Simulation summary

PBEsol gives Ag3Cu3Sn2 (Pmm2) (under biaxial strain of -3% in the (001) plane) a unit cell dimension a of 4.351 Å, a b-axis length of 5.630 Å, a cell length c of 5.205 Å, a crystallographic density Dx of 9.790 g/cm^3, a ⟨dNN⟩ of 2.703 Å and a minimum first-shell distance around Ag of 2.705 Å. MACE-MPA-0 (machine-learned potential) gives cubic perovskite PbZrO3 (Pm-3m starting model) a cell volume per atom of 14.9 Å³ per atom. In the lab, PbZrO3 (Pbam) shows a volume of 14.27 Å³/atom (100 K, diffraction).